DFT results

Calculations on Sr8Pd23RuO32 [I-4m2, tetragonal] with DFT-r2SCAN (remark: the magnetic order is undecided) yield a largest atomic moment of 1.11 μB, a magnetisation of 0.03 T, a size of the spin polarisation at Fermi level of 19 % and a lead of parallel spins over the best other order of -2 meV per magnetic atom. Calculations on a (0001)-oriented surface of YPt3Al2 [P63/mmc, hexagonal] with the study of a molecule's splitting in DFT (r²SCAN, on a path from the gas that only a learned potential relaxed) (remark: on the Y side of (0001)) yield a barrier to splitting gaseous H2S in r2SCAN of 0.00 eV. With DFT-r2SCAN, we obtain for Fe5Ni2 [C2/m, monoclinic] a shear modulus of 78 GPa and a Young's modulus of 205 GPa. As measured, GeSb2Te4 (stable, layered, R-3m) has a density of 6.467 g/cm³ (calculated from lattice parameters). Calculations on GeSb2Te4 [R3m, rhombohedral] with vdW-DF-cx yield a density of 6.47 g/cm³ and an energy above competing phases of 12 meV/atom. Calculations on Ir7MoN16 [P1, triclinic] with DFT-r2SCAN yield a bulk modulus of 351 GPa. When Yb5Si3 (P63/mcm) is measured, the density is 8.682 g/cm³ (X-ray). Calculations on Yb5Si3 [I4/mcm, tetragonal] with DFT-r2SCAN yield a density of 8.10 g/cm³, an energy above competing phases of -28 meV/atom, a cohesive energy of 3.68 eV/atom and a states at Fermi level of 1.51 per eV per atom. Calculations on a (21-30)-oriented surface of Rh2BiSb [P-6m2, hexagonal] with DFT-PBEsol yield a surface energy of 1.15 J/m². When Ba2MgB6O12 (R-3) is measured, the optical gap is 6.97 eV (single crystal, UV transmission cut-off). With r²SCAN+rVV10, we obtain for Ba2MgB6O12 [R-3, rhombohedral] a theoretical band gap of 6.15 eV. With DFT (LDA), we obtain for a (1 3 1)-oriented surface of LaNi4Si [Cmmm, orthorhombic] (no spin) a surface energy of 1.86 J/m². With r²SCANh, we obtain for Pd4SiSb [Pnma, orthorhombic] an energy of formation of -0.59 eV per atom. With DFT-r2SCAN, we obtain for the (0001) surface of Ca2Bi2Se5 [P-3m1] a surface energy of 0.04 J/m². Calculations on GdPdCu4 [F-43m, cubic] with DFT-r2SCAN yield a bulk modulus of 130 GPa. With r²SCAN+rVV10, we obtain for MgAl2Te4 [I-4] a volume of 32.2 Å³ per atom. With DFT-r2SCAN, we obtain for Cu2Mo3Se4 [P-1, triclinic] a shear modulus of 25 GPa and a Young's modulus of 65 GPa. Calculations on a (1 1 2)-oriented surface of Rh2NbGa [I4/mmm, tetragonal] with DFT-r2SCAN yield a surface energy of 1.92 J/m². With DFT-r2SCAN, we obtain for YZrNi8B2 [P6/mmm] a net moment of 0.00 μB per atom. With r²SCAN+rVV10, we obtain for La2Ir2Sn [C2/c, monoclinic] a net moment of 0.00 μB per atom. Calculations on La4Ru [C2/m] with DFT-r2SCAN yield a net moment of 0.00 μB per atom. With r²SCAN, harmonic, we obtain for LaAl11 [I41/amd, tetragonal] a lowest optical phonon at Γ (negative if imaginary) by r2SCAN of 57 cm⁻¹, a highest phonon at Γ without the LO shift by r2SCAN of 371 cm⁻¹, a lowest phonon among the waves that double the cell (negative if imaginary) by r2SCAN of 42 cm⁻¹, a most imaginary phonon (negative, or 0 if there is none) by r2SCAN of 0 cm⁻¹, a top of the phonon spectrum by r2SCAN of 371 cm⁻¹ and a mean phonon frequency by r2SCAN of 213 cm⁻¹. Calculations on the (100) surface of Sr16Rh8Ta7SbO48 [I4/m] with DFT-r2SCAN yield a surface energy of 1.54 J/m². With DFT-HSE06, we obtain for Mg3InGaO6 [R3m] a theoretical least direct gap of 3.89 eV and a theoretical band gap with spin-orbit coupling of 3.79 eV. With DFT-r2SCAN, we obtain for Y3GaC [Pm-3m, cubic] a theoretical band gap of 0.00 eV. Calculations on a (0 1 0)-oriented surface of Sr3As4 [Fdd2, orthorhombic] with r²SCAN+rVV10 yield an ionization potential of 3.52 eV. Calculations on a (1 1 3)-oriented surface of ScPt5Si [P4/mmm, tetragonal] with DFT-r2SCAN yield a surface energy of 1.99 J/m². With DFT-r2SCAN, we obtain for Mn3N4 [Pnma, orthorhombic] a shear modulus of 100 GPa and a Young's modulus of 256 GPa. With DFT-r2SCAN, we obtain for the (11-23) surface of Ti2NbMo2 [R-3m] a surface energy of 2.62 J/m². With DFT-r2SCAN, we obtain for a (1 0 0)-oriented surface of LaRhSi3 [I4mm, tetragonal] a work function of 3.85 eV. With r²SCAN+rVV10, we obtain for Th4As3Se [Pmmm, orthorhombic] a bulk modulus of 108 GPa. Calculations on chalcopyrite CuAlTe2 with r²SCAN+rVV10 yield a volume of 27.0 Å³ per atom. With r²SCAN+rVV10, we obtain for La2(CN2)3 [C2/c, monoclinic] a density of 4.34 g/cm³, an energy above competing phases of 12 meV/atom and a cohesive energy of 6.43 eV/atom. Calculations on Y4MgGa12 [Im-3m] with r²SCAN+rVV10, at 300 K with vibrations yield a volume at 300 K with vibrations by r2SCAN of 19.47 Å³ per atom. With r²SCAN+rVV10, we obtain for In2Te3 [Imm2, orthorhombic] a shear modulus of 14 GPa and a Young's modulus of 35 GPa.